Al₃PAsSb (Imm2)
functional: LDA
calculated smallest direct gap: 1.123 eV

Au₂CuSn (P6̄m2)
functional: MS2
density of states within about 0.2 eV of the Fermi level: 0.347 states/eV per atom
mean Fermi velocity: 9.513 10⁵ m/s

W₂MoCrN₄ (P3̄m1), -2% uniaxial strain along [0001]
functional: r2SCAN
remark: doubtful
mean transverse strain: 0.485 %

LuF₃ (lutetium trifluoride) (P3̄m1), -1.2% uniaxial strain along [0001]
functional: PBE
remark: doubtful
volume: 14 Å³ per atom

Cd3Zn3S5Se (P3m1)
functional: PBEsol
volume: 22 Å³ per atom

rock salt scandium monoselenide, +1.6% uniaxial strain along [111]
functional: PBEsol
density of states within about 0.2 eV of the Fermi level: 0.590 states/eV per atom
mean Fermi velocity: 6.635 10⁵ m/s
energy relative to the unstrained cell: 1.077 meV/atom
uniaxial stress, positive in tension: 1.083 GPa

ordered PbGe₀.₅Sn₀.₅ (P4̄m2)
functional: MACE-MPA-0 (machine-learned potential)
elastic constant C44: 8.98 GPa
Poisson's ratio (Hill average): 0.376
longitudinal speed of sound in a polycrystal: 2.359 km/s
transverse speed of sound in a polycrystal: 1.051 km/s
elastic Debye temperature: 107.4 K

WO3 (Pm-3m)
functional: PBEsol
lattice constant a: 3.808 Å
density: 6.973 g/cm³
mean distance to the nearest neighbour: 1.904 Å
shortest distance from W to its first shell of neighbours: 1.904 Å
longest distance from W to its first shell of neighbours: 1.904 Å
lab value: a = 3.772 Å (powder); WO3 (P21/c): density 7.16 g/cm³ (specific gravity)

NiAs-type manganese monoantimonide, -2% biaxial strain in the (0001) plane
functional: PBE
strain normal to the (0001) plane: 1.253 %

Pd₂AuAg (Fm3̄m)
functional: RPBE
remark: doubtful
density of states within about 0.2 eV of the Fermi level: 0.510 states/eV per atom
mean Fermi velocity: 3.614 10⁵ m/s

TiC (titanium monocarbide) (R3m)
functional: PBEsol
calculated band gap: 0.0 eV

ordered Mg₀.₂₅Cd₀.₂₅Zn₀.₅O (P3m1)
functional: MACE-MPA-0 (machine-learned potential)
elastic constant C44: 25.12 GPa
Poisson's ratio (Hill average): 0.371
longitudinal speed of sound in a polycrystal: 5.393 km/s
transverse speed of sound in a polycrystal: 2.443 km/s
elastic Debye temperature: 345.3 K

Co2NiSi6 (I4/mmm), -1% biaxial strain in the (001) plane
functional: PET-OMat-S (machine-learned potential)
volume: 13 Å³ per atom

AgAu₂Sb (R3̄m), at 4.5 GPa
functional: optB88-vdW
density of states within about 0.2 eV of the Fermi level: 0.397 states/eV per atom

L12 NiAu3 (Pm-3m)
functional: r2SCAN
remark: doubtful
density of states within about 0.2 eV of the Fermi level: 0.588 states/eV per atom

Ag2InScO4 (P-3m1)
functional: MACE-MPA-0 (machine-learned potential)
elastic constant C44: 13.20 GPa

HfTi3O8 (Cmmm)
functional: GLLB-SC
calculated smallest direct gap: 4.125 eV

Pb5S4Se (I-4m2)
functional: SCAN
remark: doubtful: it includes the strain energy of another functional's geometry
formation energy: -0.4 eV per atom

Nb₄AlN₃ (P6₃/mmc)
functional: PBEsol
density: 7.478 g/cm³
mean distance to the nearest neighbour: 2.246 Å
lattice constant a: 3.058 Å
lattice constant c: 24.16 Å
mean distance from the Nb site to its first shell of neighbours: 2.176 Å

Fe₃C (triiron carbide) (Pnma)
functional: PBEsol
remark: doubtful
density of states within about 0.4 eV of the Fermi level: 0.893 states/eV per atom

SnZnO2 (P21/m)
functional: LDA
hole mass (harmonic mean over directions): 1.418 m_e

Sr₃CdF₈ (Pm3̄m)
functional: PET-MAD-S 1.6 (machine-learned potential)
longitudinal speed of sound in a polycrystal: 5.089 km/s
transverse speed of sound in a polycrystal: 2.579 km/s
elastic Debye temperature: 346.3 K

Ni₃SO₆ (R3), +0.75% biaxial strain in the (0001) plane
functional: PBE
remark: not the ground state
strain normal to the (0001) plane: -0.413 %

ZrTa₂N₃ (C2/m)
functional: PBE
density: 12.24 g/cm³
mean distance to the nearest neighbour: 2.202 Å
lattice constant a: 13.78 Å
lattice constant b: 3.168 Å
lattice constant c: 6.316 Å
β of the conventional cell: 103.2 °